Simulation summary

Al4Ga2As3Sb3 (No. 8) (+2.25% shear strain between [100] and [010]) was studied in PBE0@PBE, where its calculated E_g (direct) equals 1.620 eV.
Within GW (G0W0 from PBE), Tl3SbS3 (No. 160) is found to have a calculated E_g (direct) of 1.781 eV.
Within PBE0@PBE, Zn3MgS2Se2 (No. 156) is found to have a calculated E_g (direct) of 3.394 eV.
Within GW (G0W0 from PBE), rock-salt rubidium chloride (No. 225) is found to have a calculated E_g (direct) of 7.828 eV. In the lab, it shows a band gap of 8.5 eV (rock salt, mostly low-temperature values).
AlBN2 (No. 187) was studied in PBE0, where its calculated E_g (direct) equals 4.298 eV.
alpha-Sr3P2O8 (R-3m) was studied in LAK, where its calculated E_g (direct) equals 6.610 eV.
GaAlO3 (Cm) (-0.5% biaxial strain in the (001) plane) was studied in HSE06@PBE, where its calculated E_g (direct) equals 4.937 eV. In experiments on GaAlO3 (alloy, R-3c), the band gap is 6.45 eV (film, XPS energy-loss onset).
Within DFT (r2SCAN), TiPbBaO4 (No. 107) is found to have a calculated E_g (direct) of 2.476 eV.